First-principles data

monoclinic Ti3SiO8 in P2/m, (001)-plane biaxial strain: -3.6% by GFN1-xTB (tight binding) => atomic volume 9 A^3/atom
double perovskite Ba2ZnWO6 by DFT (PBEsol) => atomic volume 13 A^3/atom [experiment: volume = 13.37 Å³/atom (diffraction)]
monoclinic Cd4SSeTe2 in Pm, at a pressure of 2 GPa by DFT (PBE) => atomic volume 31 A^3/atom
L10 NiPt in P4/mmm by DFT (PBEsol) => atomic volume 13 A^3/atom
tetragonal Sc3InN4 in I4/mmm by DFT (PBE) => atomic volume 12 A^3/atom
1T-TiS2 by DFT-LDA => atomic volume 17 A^3/atom [experiment: volume = 19.14 Å³/atom (diffraction)]
monoclinic Zr2N2O in C2/m by MACE-MPA-0 (machine-learned potential) => atomic volume 13 A^3/atom
orthorhombic Fe9PtPd2 in Cmmm by EAM (force field) => atomic volume 12 A^3/atom
orthorhombic TiMoH in Amm2, (001)-plane biaxial strain: -0.8% by DFT (PBEsol) => atomic volume 11 A^3/atom
tetragonal PbCdI4 in P4/mmm by PET-MAD-S 1.6 (machine-learned potential) => atomic volume 39 A^3/atom
rhombohedral Mg3AlGaO6 in R3m by SevenNet-l3i5 (machine-learned potential) => atomic volume 11 A^3/atom
cubic In4PAs3 in P-43m, +1.6% axial strain in the [111] direction by PET-OMAD-S (machine-learned potential) => atomic volume 28 A^3/atom
hexagonal WMo2SnSe8 in P-6m2 by PBE+D3(BJ) => atomic volume 21 A^3/atom
rhombohedral ScInGaAlS6 in R3, (11-20)-plane biaxial strain: -1.5% by PET-OMAD-S+D3(BJ) (machine-learned potential) => atomic volume 19 A^3/atom
monoclinic W3Mo5 in C2, (001)-plane biaxial strain: +1.2% by DFT (PBEsol) => atomic volume 16 A^3/atom
γ′-Ni4N by DFT (PBEsol) => atomic volume 10 A^3/atom